Calculated properties

compound	space group	system	observed	method	remark	volume [Å³ per atom]
Zn2HfO4	Imma	-	-	r²SCAN	-	11.7
ZnMnF$_6$	R$\bar{3}$	-	-	GGA-PBEsol	-	11.9
AuCuIn$_2$Te$_4$	I$\bar{4}$	-	-	r²SCAN	-	31.8
MgPb$_3$Sn$_2$Te$_6$	C2/m	pressure: 4 GPa	-	GGA-PBEsol	-	29.2
AgO	P4$_2$/mmc	-	AgO (C2/c): volume 13.31 Å³/atom (diffraction)	GGA-PBEsol	-	14.3
ordered ScAl$_{0.25}$Ga$_{0.75}$	Cm	pressure: 10 GPa	-	r²SCAN	-	17.7
Ti$_2$PS$_2$	C2/m	-	-	HSE06+D3(BJ)	-	16.4
TaNiSi	F$\bar{4}$3m	(001)-plane biaxial strain: +1%	-	HSE	-	14.9
Y4Hf3ZrSb4	C2/m	-	-	GAM	-	25.1
BaSrTiNbO6	F-43m	-	-	SCAN	-	13.0
ordered Cu$_4$Sn$_{0.5}$Si$_{0.5}$	P4/m	-	-	GGA-PBEsol	-	12.4
Ca$_3$Al	P$\bar{6}$m2	-	-	MACE-MPA-0 (machine-learned potential)	-	35.6
BaScIn$_2$	P4/mmm	-	-	r²SCAN	-	29.3
MgSc2Ga	P4/mmm	-	-	DFT-LDA	-	19.1
MoP	P6$_3$/mmc	-	MoP (P-6m2): volume 14.35 Å³/atom (diffraction)	r2SCAN-L	-	14.6
ScV$_3$Ru$_4$	P4/mmm	-	-	GGA-PBEsol	-	13.7
InSb	I41/amd	-	InSb (F-43m): volume 33.98 Å³/atom (diffraction)	HSE	doubtful: it relaxed to a cell whose proportions differ from the given one's by over 8%	26.8
BaAu$_2$Cu$_3$	P6/mmm	-	-	DFT-LDA	-	17.9
La2NiO2	I4/mmm	-	-	GGA-PBEsol	doubtful: the cell's symmetry or starting geometry may have kept it from a lower structure	16.5
NaIrS$_2$	P6$_3$/mmc	-	-	vdW-DF-cx	-	18.1
Ag$_2$HgGeTe$_4$	I$\bar{4}$2m	-	-	DFT-LDA	-	30.4
Ti$_3$W$_3$Ge$_2$Si	P$\bar{6}$2m	-	-	rMS-RPBEl	-	15.4
Au$_2$In$_3$Sb	P$\bar{4}$m2	-	-	DFT-LDA	-	23.4
Al$_2$Se$_3$	Cc	(001)-plane biaxial strain: +2%	unstrained Al2Se3 (Cc): volume 24.63 Å³/atom (diffraction)	HSE	-	26.3
CuAsTe	P$\bar{3}$m1	-	-	GGA-PBEsol	-	24.4
InGaSSe	R3m	(0001)-plane biaxial strain: -3%	-	r2SCAN+D4	-	24.4
Si4C3Ge	Pmm2	at 6 GPa	-	HSE	doubtful: the cell isn't fully relaxed	11.8
Ag3NbS2Se2	Cmm2	-	-	PET-OMat-S (machine-learned potential)	-	29.1
BaSO$_4$	I4$_1$/amd	-	BaSO4 (Pnma): volume 14.44 Å³/atom (293 K, diffraction)	PET-OMat-S (machine-learned potential)	-	16.8
CaNbNO2	P4mm	-	-	Hartree-Fock	-	14.2
B19 WIr	Pmma	(100)-plane biaxial strain: +1.5%	unstrained WIr (Pmma): volume 14.78 Å³/atom (diffraction)	HSE	-	15.0
Ti$_3$N	P6$_3$22	-	-	rev-vdW-DF2	-	13.7